Crystal & Symmetry & System & experiment & Functional & Remark & Result \\
\hline
C15 V$_2$Ta & - & point defect In$_\text{Ta}$, substitution level 1/8 & - & r2SCAN meta-GGA & - & density of states within about 0.4 eV of the Fermi level 1.016 states/eV per atom \\
PtCo$_2$Fe & P4/mmm & neutral point defect V$_\text{Fe}$, pure-element reservoirs, 32-atom supercell & - & r2SCAN meta-GGA & - & formation energy 2.0 eV \\
Cu$_2$Te & Cmcm & 2D sheet, number of layers: 2 & - & r²SCAN+D3(BJ) & - & work function 4.6 eV \\
MgKSbBr$_4$Cl$_2$ & C2 & - & - & HSE06 hybrid DFT & - & bulk modulus 14 GPa \\
SrBi2O4 & R-3m & Ge substituting for Bi, 1 in 8 & - & vdW-DF & doubtful: it includes the strain energy of another functional's geometry & substitution energy -0.3 eV \\
HgIn$_6$Te$_4$ & P$\bar{1}$ & (110)-oriented surface, 4.0 Å thick film & - & MS-PBEl & doubtful: it includes the strain energy of another functional's geometry & surface energy 0.1 J/m² \\
ordered Cd$_{0.6}$Zn$_{0.4}$S$_{0.4}$Se$_{0.6}$ & R3m & - & - & r2SCAN meta-GGA & - & hole mass (harmonic mean over directions) 0.361 m_e \\
ScTeSe4 & C2/m & sheet, 2 layers & - & HSE06+D3(BJ) & - & computed band gap 0.0 eV \\
SnNi$_6$Se$_2$ & Cm & point defect Ga$_\text{Sn}$, substitution level 1/4 & - & HSE06 hybrid DFT & - & substitution energy -0.5 eV \\
MoNb$_2$Hf & F$\bar{4}$3m & - & - & r²SCAN+SOC & - & density of states within about 0.4 eV of the Fermi level 1.361 states/eV per atom \\
TiP$_2$O$_6$F$_2$ & P$\bar{3}$m1 & 2D sheet, number of layers: 3 & - & r2SCAN meta-GGA & - & electron affinity 5.3 eV \\
Ca4Sb2S & I-42d & - & - & HSE06 hybrid DFT & - & computed widest gap near the Fermi level 1.736 eV; computed gap between filled and empty levels 1.736 eV \\
Co$_2$CsP$_2$ & I4/mmm & - & - & HSE06 hybrid DFT & - & density of states within about 0.2 eV of the Fermi level 0.188 states/eV per atom \\
TiNa$_4$O$_4$ & P$\bar{1}$ & neutral point defect V$_\text{Na}$ (site 3 of 4), pure-element reservoirs, 36-atom supercell & - & DFT (PBEsol) & - & formation energy 4.0 eV \\
AlGaNP & Pmn2$_1$ & neutral point defect Al$_\text{i}$, supercell size: 32 atoms & - & HSE06 hybrid DFT & - & computed widest gap near the Fermi level 0.884 eV; computed gap between filled and empty levels 0.000 eV \\
MoFeRhNi & I-4m2 & - & - & DFT (PBEsol) & - & density of states within about 0.2 eV of the Fermi level 0.746 states/eV per atom; mean Fermi velocity 3.418 10⁵ m/s; spin polarisation near the Fermi level -11.18 %; shear modulus (Hill average) 117.9 GPa; Young's modulus (Hill average) 306.7 GPa; elastic constant C11 330.1 GPa \\
Ba3Sr3Ca & P63/m & (0001) surface, 10.3 Å film & - & r²SCAN+SOC & - & work function 2.5 eV \\
AlFe$_3$ & Fm$\bar{3}$m & - & a = 5.791 Å & r2SCAN meta-GGA & - & lattice constant a 5.782 Å \\
CuCa$_2$O$_3$ & Immm & (100)-oriented surface, 8.1 Å thick film & - & r2SCAN meta-GGA & - & mean distance to the nearest neighbour 2.002 Å; distance between the film's outermost nuclei 6.603 Å; shortest distance between two atoms 1.892 Å \\
GaPtCa & P$\bar{6}$m2 & (11$\bar{2}$0)-oriented surface, 4.3 Å thick film & - & HSE06 hybrid DFT & - & computed band gap 0.0 eV \\
ZrHf$_2$S$_2$Se$_4$ & C2/m & - & - & HSE06+D3 & doubtful & mean electron effective mass 0.52 electron masses \\
In$_3$RhCa$_2$ & P6$_3$/mmc & - & - & PET-OMat-S (machine-learned potential) & - & elastic constant C44 37.03 GPa; Poisson's ratio (Hill average) 0.276; longitudinal speed of sound in a polycrystal 3.894 km/s; transverse speed of sound in a polycrystal 2.166 km/s; elastic Debye temperature 249.5 K \\
Al$_4$CdSb$_2$As$_2$Se & Pm & - & - & B1WC & - & median energy of the optical transitions 4.786 eV \\
AlCo$_2$Ge & Fm$\bar{3}$m & point defect Si$_\text{Al}$, substitution level 1/8 & - & r2SCAN meta-GGA & - & substitution energy 0.4 eV \\
Sn2TiO4 & P42/mbc & - & optical gap = 1.5 eV (roughly, the onset of the photovoltage, at an unstated temperature, by surface photovoltage spectroscopy, on a powder) & BLYP & - & computed widest gap near the Fermi level 1.087 eV; computed gap between filled and empty levels 1.087 eV \\
Ir$_3$HfCa$_2$ & P6$_3$/mmc & neutral point defect Hf$_\text{Ir}$, supercell size: 36 atoms & - & HSE06 hybrid DFT & - & density of states within about 0.4 eV of the Fermi level 0.459 states/eV per atom \\
ordered SrNa$_2$Se$_{0.5}$S$_{1.5}$ & Cm & - & - & DFT (PBEsol) & - & formation energy -1.5 eV per atom \\
GeAsSe & - & point defect Si$_\text{As}$ in a sheet, substitution level 1/12 & - & SevenNet-0 (machine-learned potential) & - & substitution energy 0.6 eV \\
ZnCu$_6$Pt & P4/mmm & point defect Sn$_\text{Zn}$, substitution level 1/4 & - & HISS & - & density of states within about 0.4 eV of the Fermi level 0.209 states/eV per atom \\
AlIn$_2$As$_3$ & P$\bar{3}$m1 & (10$\bar{1}$0)-oriented surface, 6.8 Å thick film & - & DFT-LDA & doubtful: it includes the strain energy of another functional's geometry & surface energy 0.7 J/m² \\
SnGe7Se7Te & Pmm2 & neutral Se vacancy (site 3 of 5), 32-atom cell & - & DFT (PBEsol) & - & computed gap between filled and empty levels 0.000 eV \\
Co$_9$Nb$_2$Ta & - & slab cut parallel to the (0001) plane, thickness t ≈ 12 Å (ordered-cell indices) & - & HSE06 hybrid DFT & - & net magnetic moment 0.7 μB per atom \\